Simulation summary

crystal  space group  case  theory  remark  result  measured
TaCoSi  F-43m  W substituting for Ta, 1 in 8  DFT (r2SCAN)  -  substitutional energy 1.80 eV  -
Bi₃SbSTe₅  Cm  neutral Cuᵢ center, 30-atom cell  HSE06+D3(BJ)  -  calculated maximum bandgap in the neighbourhood of the Fermi energy 0.590 eV; calculated gap between the highest occupied and lowest unoccupied levels 0.000 eV  -
GaAl₃As₃Sb  Amm2  -  DFT (PBEsol)  -  formation enthalpy -0.29 eV/atom  -
Y₃RhPd₂InSn₂  Cm  neutral Pdᵢ center, 27-atom cell, from the pure elements  r2SCAN+rVV10  doubtful: it includes the strain energy of another functional's geometry  defect formation enthalpy ΔHf 1.42 eV  -
Y₂Pt₃CuGe₄  C222  Ni(Pt) center (4-fold site), 1 in 9  DFT-LDA  doubtful: it includes the strain energy of another functional's geometry  substitutional energy 0.46 eV  -
ZnBi₂O₆  P3̄1m  neutral v(O) center, 27-atom cell, from the pure elements  SOGGA  doubtful: it includes the strain energy of another functional's geometry  defect formation enthalpy ΔHf 0.54 eV  -
LaIrSb(101̄0) surface  P6̄2m  19.4 Å film  DFT (PBEsol)  -  specific surface energy 1.00 J/m²  -
Zr₃Ti₂Zn  -  (110)-oriented film, about 9 Å thick, with Mn for the outermost Ti  DFT (PBEsol)  -  DOS near EF (about ±0.2 eV) 1.087 states/eV per atom  -
BaIrNiSi₂(100) surface  I4̄m2  6.0 Å film  hybrid DFT (HSE06)  -  DOS near EF (about ±0.2 eV) 0.331 states/eV per atom  -
Ca₅PdAg₄(101) surface  P4/mmm  7.1 Å film  r2SCAN+D3(BJ)  -  DOS near EF (about ±0.2 eV) 0.444 states/eV per atom  -
Sr₂NbSbO₇  Cm  -  DFT (r2SCAN)  -  average volume per atom 14.0 A^3/atom  -
YMnVSi₂(100) surface  I4̄m2  7.6 Å film  DFT (r2SCAN)  doubtful  specific surface energy 2.02 J/m²  -
Cr2Rh3Zn  P4/mmm  (101) surface, 5.7 Å film  DFT (r2SCAN)  -  specific surface energy 2.20 J/m²  -
Mg₁₄GaSn  P6̄m2  -  SG4  -  DOS near EF (about ±0.4 eV) 0.418 states/eV per atom  -
RhCo₈S₈  I4/mmm  Mn(Co) center, 1 in 16  DFT (r2SCAN)  doubtful: the cells may be in different spin or electronic states, so their differences needn't come from the stated change  unit-cell parameter a 6.996 angstrom; lattice constant c 9.917 angstrom; change in average atomic volume 2.830 %  -
TiMoC  -  (112̄0)-oriented film, about 8 Å thick  hybrid DFT (HSE06)  -  work function φ 3.33 eV  -
KLiPdCl₆(112̄0) surface  P312  6.3 Å film  HISS  -  VBM depth below vacuum 8.56 eV  -
La₂PbTiO₆  R3  Bi(Pb) center, 1 in 4  hybrid DFT (HSE06)  -  calculated gap between the highest occupied and lowest unoccupied levels 1.705 eV; total spin moment per cell 1 μB; largest local magnetic moment (spin contribution) 0.177 μB  -
Sc₄STe₅(010) surface  C2/m  7.8 Å film  hybrid DFT (HSE06)  doubtful: it includes the strain energy of another functional's geometry  specific surface energy 0.49 J/m²  -
V₈Co(110) surface  I4/mmm  12.3 Å film  DFT (r2SCAN)  -  DOS near EF (about ±0.2 eV) 1.087 states/eV per atom  -
NbWMo₃  I4mm  -  rev-vdW-DF2  -  DOS near EF (about ±0.2 eV) 0.499 states/eV per atom  -
Heusler ZrNi₂In  -  Hf(Zr) center, 1 in 8  vdW-DF-cx  -  DOS near EF (about ±0.4 eV) 0.740 states/eV per atom  -
MgMnSn₄  Fmmm  Fe(Mn) center, 1 in 4  DFT (PBEsol)  -  DOS near EF (about ±0.4 eV) 0.503 states/eV per atom; spin polarization ratio near the Fermi energy -8.17 %; total spin moment per cell 0.428 μB; largest local magnetic moment (spin contribution) 1.635 μB  -
Ca₄AgAu₂Bi  R3̄m  -  DFT (PBEsol)  -  polycrystalline shear wave velocity 1.530 km/s; ΘD (elastic) 173.8 K  -
Ta₃Nb₂TiC₆  P1  neutral v(Ta) center (site 3 of 3), 24-atom cell  DFT (r2SCAN)  -  DOS near EF (about ±0.4 eV) 0.262 states/eV per atom  -
NpIrSn  P6̄2m  Ga(Sn) center, 16.7% Ga  hybrid DFT (HSE06)  -  DOS near EF (about ±0.4 eV) 0.288 states/eV per atom; spin polarization ratio near the Fermi energy 18.68 %; total spin moment per cell 18.77 μB; largest local magnetic moment (spin contribution) 3.070 μB  -
B2 RuAl  Pm-3m  -  HSEsol  -  calculated band gap 0.00 eV  band gap = 0 eV (metallic, no gap)
Co₄Ga₃Sn  R3̄m  Sb(Sn) center, 1 in 4  DFT (r2SCAN)  -  DOS near EF (about ±0.4 eV) 0.392 states/eV per atom; spin polarization ratio near the Fermi energy 12.28 %; largest local magnetic moment (spin contribution) 0.821 μB  -
V₂CdBr₆  C2/m  -  SevenNet-l3i5+D3(BJ) (machine-learned potential)  not the ground state  average volume per atom 26.3 A^3/atom  -
Ca₂VIr₃(101̄0) surface  P6₃/mmc  9.5 Å film  DFT (r2SCAN)  -  average nearest-neighbour interatomic distance 2.659 angstrom; film thickness (nucleus to nucleus) 8.371 angstrom; smallest interatomic separation 2.482 angstrom  -
La2Ir2Pt4Zn  C2/m  -  PET-OMAD-S (machine-learned potential)  -  G_VRH 44.61 GPa; VRH-averaged elastic modulus E 122.0 GPa; ω_max(Γ) of the simulation cell 230.0 1/cm; ΔH_mix relative to La₂Pt₆Zn (P3̄m1) and La₂Ir₆Zn (P3̄m1) 28.89 meV/atom; Poisson's ratio νH in the Hill approximation 0.367; vL (polycrystal) 3.744 km/s  -
Fe₃As(111) surface  Pm3̄m  4.1 Å film  DFT-LDA  -  net magnetic moment μ 1.46 μB per atom  -